Calculated properties

Task: estimate the GGA-PBE result for a 2D slab of Mo1 Re1 Se4 (lattice fixed to that of MoReS4).
Answer: vacuum work function 4.22 eV

Q: What does LDA give for hexagonal Br1 Cu2 N2 Nb1 [P-6m2, No. 187] (biaxial ε∥ = +4.5%, (10-10) plane)?
A: The D(E) averaged from about 0.2 eV below to about 0.2 eV above EF is 0.743 states/eV per atom, the total energy per atom referenced to zero strain is 41.80 meV/atom and the mean in-plane stress σ∥ (positive = tensile) is 10.85 GPa.

Q: What does GGA-PBEsol give for 4H-carborundum [P63mc, No. 186] (+2% (11-20) biaxial strain, out-of-plane dimension fixed) (remark: without LO-TO splitting)?
A: The maximum zone-center phonon frequency (no LO-TO splitting) is 861 1/cm.
Experiment gives unstrained SiC (3C (zinc blende), F-43m) a highest zone-centre phonon of 797.5 cm⁻¹ (292 K, FTIR reflectance).

Task: estimate the PBE+D3(BJ) result for orthorhombic B7 In1 P8 [Imm2, No. 44].
Answer: formation energy 0.35 eV/atom

Q: What does PBE+D3 give for Hg5S3SeTe [R3m] (-4.5% biaxial strain in the (0001) plane, other dimensions held)?
A: The total energy per atom referenced to zero strain is 48.50 meV/atom and the mean in-plane stress σ∥ (positive = tensile) is -6.718 GPa.

Q: What does RPBE give for rhombohedral Co1 La2 Ni1 S6 [R-3, No. 148]?
A: The magnetic moment per atom is 0.10 Bohr magnetons per atom.

Q: What does r²SCAN give for Sr2TiTaO6 [P4/mmm]?
A: The D(E) averaged from about 0.2 eV below to about 0.2 eV above EF is 0.204 states/eV per atom.

Task: estimate the PET-OMAD-S+D3(BJ) (machine-learned potential) result for InN (indium(III) nitride).
Answer: second-order elastic constant C44 44.35 GPa, VRH Poisson's ratio 0.340, Vickers hardness HV from an empirical formula 7.501 GPa, longitudinal wave speed cL in a polycrystal 5.395 km s⁻¹, polycrystalline shear wave velocity 2.659 km s⁻¹ and ΘD (elastic) 358.6 K
As measured, it has a Knoop hardness of 1140 kgf/mm² (wurtzite) and a Debye temperature of 660 K (298 K). As measured, InN (P63mc) has a C44 of 55 GPa (film, grazing-incidence inelastic x-ray scattering).

Task: estimate the WC result for Heusler Co2MnSb.
Answer: Fermi velocity averaged over the Fermi surface 3.706 10⁵ m/s and largest atomic spin magnetic moment 3.345 Bohr magnetons

Q: What does r2SCAN+rVV10 give for Ba2TiSnO6 [Fm-3m] (at 6 GPa)?
A: The atomic volume is 12.9 Å3/atom.

Task: estimate the GGA-PBE result for rhombohedral C2 Si1 Zr1 [R3m, No. 160].
Answer: effective mass of electrons 0.48 mₑ

Task: estimate the PBE+D3(BJ) result for hexagonal Mo1 O4 W1 [P-6m2, No. 187] (ε_[1-100] = +0.5%, uniaxial).
Answer: mean transverse strain ε_trans -0.110 %

Task: estimate the GGA-PBE result for cubic cesium lead tribromide [Pm-3m, No. 221].
Answer: calculated E_gap 1.79 eV

Task: estimate the GGA-PBE result for HfZrTiN3 [Imm2] (-1% biaxial strain in the (001) plane).
Answer: unit-cell edge length a 3.135 Å, lattice constant b 4.435 Å, length of lattice vector c 9.570 Å, mass density 8.976 g/cm³, avg. NN distance rNN 2.203 Å and minimum first-shell coordination distance d_min of Zr 2.218 Å

Task: estimate the PET-MAD-S 1.6 (machine-learned potential) result for a 2D slab of Pb2 S1 Se1 (both in-plane lattice constants changed by +2%).
Answer: total energy per atom referenced to zero strain 7.334 meV/atom and mean normal membrane stress (tension positive) 1.203 N/m

Q: What does SevenNet-l3i5 (machine-learned potential) give for C15 NbCr2 (biaxial ε∥ = +1%, (001) plane)?
A: The total energy per atom referenced to zero strain is 1.963 meV/atom and the mean in-plane stress σ∥ (positive = tensile) is 2.224 GPa.